Computed values

RuWMo2 in Fm-3m by PET-OMAD-S (machine-learned potential) → bulk elastic modulus 279 GPa
BaHgO2 in R-3m by GGA-PBEsol → bulk elastic modulus 52 GPa
InBP2 in P-4m2 by GGA-PBEsol → bulk elastic modulus 100 GPa
zincblende ZnSe in F-43m by GGA-PBEsol → bulk elastic modulus 66 GPa; vs measured: bulk modulus 64.9 GPa (polycrystal, ultrasonic pulse-echo overlap)
Heusler ZrAu2In in Fm-3m by PET-OMAD-S (machine-learned potential) → bulk elastic modulus 129 GPa
HfWC in P3m1 by PET-MAD-S 1.6 (machine-learned potential) → bulk elastic modulus 234 GPa
TlBiS2 in R-3m by GGA-PBEsol → bulk elastic modulus 48 GPa; vs measured: bulk modulus 37.6 GPa
In2ScN3 in P-3m1 by MACE-MPA-0 (machine-learned potential) → bulk elastic modulus 163 GPa
zincblende CdS in F-43m by GGA-PBEsol → bulk elastic modulus 60 GPa; vs measured: CdS (P63mc): bulk modulus 64.3 GPa
Mg5Cd in P-62m by PET-OMAD-S (machine-learned potential) → bulk elastic modulus 39 GPa
TaVN2 in Imm2 by SevenNet-0 (machine-learned potential) → bulk elastic modulus 329 GPa
TiSi3Ru4 in Im-3m by PET-OMAD-S (machine-learned potential) → bulk elastic modulus 249 GPa
BePd2 in I4/mmm by PET-OMAD-S (machine-learned potential) → bulk elastic modulus 184 GPa
YTaO4 in I41/amd by GGA-PBEsol → bulk elastic modulus 137 GPa
VWCS in R3m by GGA-PBEsol → bulk elastic modulus 215 GPa
RuOsAl4 in Cmmm by GGA-PBEsol → bulk elastic modulus 191 GPa
Si2CSn in Fmm2 by rev-vdW-DF2 → bulk elastic modulus 90 GPa
BeZrSi in P63/mmc by GGA-PBEsol → bulk elastic modulus 147 GPa
fluorite-type CoSi2 in Fm-3m by GGA-PBEsol → bulk elastic modulus 195 GPa; vs measured: CoSi2 (Fm-3m): bulk modulus 158 GPa (298 K, 660 A film on Si(100), from fitted C11 and C12, Brillouin scattering)
B2 HfRu in Pm-3m by GGA-PBEsol → bulk elastic modulus 217 GPa
Ti2ZrC3 in I4/mmm by PET-OMAD-S (machine-learned potential) → bulk elastic modulus 236 GPa
W2CoNi in Pmmm by GGA-PBEsol → bulk elastic modulus 296 GPa
YGaN2 in P3m1, (11-20) plane strained biaxially by -1.5% by GGA-PBEsol → bulk elastic modulus 136 GPa
TiSiC2 in P-4m2 by DFT-LDA → bulk elastic modulus 200 GPa